DFT results

According to r2SCAN, Mg3 Mn1 O6 Zn2 (P3m1) (ordering with P3m1 symmetry, 0% of pairs unlike) has a volume per atom of 12.1 Å³/atom.
At the PBEsol+D3(BJ) level, Au1 In4 (Ccce) shows a computed band gap of 0.00 eV.
According to PBE+D3, SnGe (R3m) (+1.6% biaxial strain in the (0001) plane) has a density of states within about 0.2 eV of the Fermi energy of 0.117 states/eV per atom, a ΔE vs. the undeformed cell of 4.226 meV per atom and a direction-averaged in-plane stress σip (positive for tension) of 1.394 GPa.
According to CHGNet 0.3.0 (machine-learned potential), half-Heusler lithium zinc arsenide (F4̄3m) has an incompressibility of 44 GPa.
According to PBEsol, Al3GaN4 (Pm-3m) (+1.5% biaxial strain in the (001) plane) has a density ρ of 4.909 g/cm^3, an average nearest-neighbour interatomic distance of 2.024 angstrom, a shortest center-to-vertex distance in the N coordination polyhedron of 2.024 angstrom, a longest N bond length in the first coordination shell of 2.078 angstrom and an out-of-plane strain ε⊥ for the (001) orientation of -1.167 %.
According to RPBE, Al1 Cu2 Ni1 (Cmmm) has a density of states within about 0.2 eV of the Fermi energy of 0.516 states/eV per atom and an average Fermi velocity of 4.711 10⁵ m/s.
At the PBE level, ordered Sn₀.₄Si₀.₆ (Cm) (under biaxial strain of +2% in the (001) plane) shows a volume per atom of 27.1 Å³/atom.
According to PBE+D3(BJ), ordered Mg₀.₅Zn₀.₅Se (P3m1) has a CBM effective mass of 0.13 m_e.
According to PET-OMAD-S (machine-learned potential), LaZn2 (Imma) (remark: doubtful: it relaxed to a cell whose proportions differ from the given one's by over 8%) has a volume per atom of 20.2 Å³/atom. Measurements on it find a volume of 23.00 Å³/atom (diffraction).
According to PET-OMAD-S (machine-learned potential), Al1 As5 Ga7 P3 (Pm) (under biaxial strain of -1% in the (001) plane) has a volume per atom of 21.4 Å³/atom.
At the r2SCAN+SOC level, Hf2 N6 V1 Zr3 (C2) (-3% strain applied along the [010] axis) shows a density of states within about 0.4 eV of the Fermi energy of 0.361 states/eV per atom.
At the PBE level, Co4 Ni1 Rh1 (Cm) (under biaxial strain of +3% in the (001) plane) shows a longest Ni bond length in the first coordination shell of 2.691 angstrom and an out-of-plane strain ε⊥ for the (001) orientation of -2.989 %.
According to r2SCAN+D3(BJ), SnSSe (P-3m1) has a shear modulus (VRH average) of 21.38 GPa, an E_VRH of 53.13 GPa, a second-order elastic constant C11 of 122.6 GPa, a second-order elastic constant C12 of 33.38 GPa and a second-order elastic constant C13 of 11.79 GPa.
According to rVV10, ZnGeN2 (P-6m2) (on the lattice of ZnSiN2) has a density of states within about 0.2 eV of the Fermi energy of 0.341 states/eV per atom and an average Fermi velocity of 3.447 10⁵ m/s.
At the PET-MAD-S 1.6 (machine-learned potential) level, Hf3 O8 Si1 (Pmm2) shows a volume per atom of 10.8 Å³/atom.
According to LDA, Nb2 S1 Se2 Te1 (P3m1) (ordering with P3m1 symmetry, 27% of pairs unlike) has a computed band gap of 0.00 eV.